a learned potential, at 300 K with vibrations, on a structure that the potential relaxed and DFT didn't gives LaB2C4 in Cc, no. 9 a volume at 300 K from a machine-learned potential including vibrational effects of 12.00 Å3/atom.

GGA-PBEsol gives SrRu2Sn2 in I4/mmm, no. 139 a ΔEf of -0.20 eV per atom.

r²SCAN gives La9Zn in P4/mmm a density of 6.26 g/cm3 and a cohesion energy of 3.74 eV per atom.

HSE predicts that YCuS2 in P212121 has a calculated direct gap Eg^dir of 2.10 eV.

r2SCAN+rVV10 gives Hg2InNbS2 in P-6m2, no. 187 a density of 8.41 g/cm3, a formation energy ΔEcp relative to the most competing phases of 68 meV/atom, a cohesion energy of 3.48 eV per atom and an electronic density of states at the Fermi level N(EF) of 0.36 per eV per atom.

r²SCAN predicts that La2NI2Cl in Ibam, no. 72 has an ε∞ (r2SCAN) of 4.74.

optB86b-vdW gives ScAlCO in R-3m, no. 166 a ΔEf of -1.85 eV per atom.

r2SCAN+rVV10 gives Rb2ZnTe3 in C2/m, no. 12 a ΔEf of -0.82 eV per atom.

r2SCAN with spin-orbit coupling predicts that Nb2Be3 in Fdd2, no. 43 has a mean spin-splitting energy ⟨ΔE⟩ at EF (r²SCAN) of 16 meV.

r2SCAN+rVV10 predicts that Ca2SBr2 in R-3m, no. 166 has a density of 3.22 g/cm3, a formation energy ΔEcp relative to the most competing phases of 9 meV/atom and a cohesion energy of 4.46 eV per atom.

Experimentally, LiHS (Ama2) has a volume of 15.90 Å³/atom (diffraction). r²SCAN predicts that LiHS in P4/nmm, no. 129 has a V/N of 17.1 Å3/atom.

r2SCAN+rVV10 gives Zn2SbP2I in C2/c, no. 15 a total magnetic moment per atom of 0.00 μB/atom.

In the lab, Li3BN2 (P42/mnm) shows a formation enthalpy of -534.5 kJ/mol, or -0.9233 eV/atom (high-temperature oxide melt drop solution calorimetry). r²SCAN gives alpha-Li3BN2 a ΔEf of -0.96 eV per atom.

r2SCAN+rVV10 predicts that SrBiO2Cl in P4/mmm, no. 123 has a minimum optical vibrational frequency of 20 cm⁻¹, a maximum zone-center phonon frequency with LO-TO splitting of 522 cm⁻¹ and a summed width of the hyperbolic frequency windows of 257 cm⁻¹.

r²SCAN predicts that defect wurtzite C2HN3 has a total magnetic moment per atom of 0.00 μB/atom.

r2SCAN+rVV10 with independent particles and HSE06's gap, at long wavelengths gives NaNbTe2 in P63/mmc (gap: HSE06, wavelength: 1064, thickness: 500) a long-wavelength refractive index (IPA) of 3.66 and a Δn(ω→0) in the IPA of 0.859.